First-principles data

When a nanosheet of Al4TeSe2S is calculated with PBEsol+D3 (remark: doubtful), the electron affinity (EA) is 3.90 eV. When NiPd (P-3m1) (-2.25% uniaxial strain parallel to [1-100]) is calculated with PBE, the unit-cell edge length a is 2.656 angstrom, the unit-cell edge length c is 8.560 angstrom, the mass per unit volume is 10.31 g/cm^3, the ⟨d_NN⟩ is 2.534 angstrom, the minimum first-shell distance around Pd is 2.636 angstrom and the longest Pd–X distance (X = first-shell neighbor) is 2.870 angstrom. We ran PBEsol on Cu3TeS3Cl (R3m) (under biaxial strain of +3% in the (0001) plane, other dimensions fixed) and found that its strain-induced change in total energy is 13.59 meV atom⁻¹ and its average in-plane stress (tensile positive) is 3.707 GPa. We ran LDA on Sn2Pb3Si3 (R3m) and found that its cell volume per atom is 30.5 Å^3/atom. We ran rev-vdW-DF2 on SiGe (Pmm2) and found that its directionally averaged hole effective mass (harmonic mean) is 0.135 m_e. We ran PBE+U on KNa4CoO4 (Pmn21) and found that its cell volume per atom is 15.0 Å^3/atom. We ran vdW-DF on a sheet of SnBiScTe4 and found that its computed minimum direct energy gap is 0.822 eV. We ran LDA (VWN) on Ta3VC4 (Cmmm) (remark: doubtful: it includes the strain energy of another functional's geometry) and found that its E − E(P21/m ordering) is 0.776 meV atom⁻¹. We ran HSE06 on a nanosheet of GST-124 (GeSb2Te4) (uniaxially strained by +1% along a shortest lattice vector) (remark: doubtful) and found that its electron affinity (EA) is 4.28 eV. When a sheet of TiBr3 (+1.5% biaxial strain in its plane) is calculated with PET-OMat-S+D3(BJ) (machine-learned potential), the strain-induced change in total energy is 1.855 meV atom⁻¹ and the mean in-plane 2D stress (positive = tensile) is 0.444 N/m. We ran SevenNet-0 (machine-learned potential) on tungsten monophosphide (WP) (I4_1md) (+1% uniaxial strain parallel to [100]) and found that its cell volume per atom is 14.6 Å^3/atom. Experimentally, unstrained WP (Pnma) has a volume of 14.39 Å³/atom (diffraction). We ran PET-OMAD-S (machine-learned potential) on PbSnSSe (R3m) and found that its shear modulus (VRH average) is 24.40 GPa, its polycrystalline Young's modulus (Hill) is 63.31 GPa, its highest Γ-point phonon frequency of the simulation cell is 182.0 cm^-1 and its E − E(P2/m ordering) is -9.397 meV atom⁻¹. We ran LDA on TaNbN2 (P-6m2) (-2.4% isotropic strain within the (0001) plane) and found that its electronic DOS in a window of about ±0.2 eV centered on the Fermi energy is 0.070 states/eV per atom. We ran PBE+D3(BJ) on As2Te2ClI (P3m1) and found that its minimum optical phonon frequency ω_min at the Γ point (imaginary modes negative) is 24.92 cm^-1. We ran MACE-MPA-0 (machine-learned potential) on Tl2Au2SnS4 (Ibam) and found that its cell volume per atom is 27.9 Å^3/atom. We ran r2SCAN on CsRbBr2 (P-3m1) and found that its ΔH_f is -2.07 eV atom⁻¹.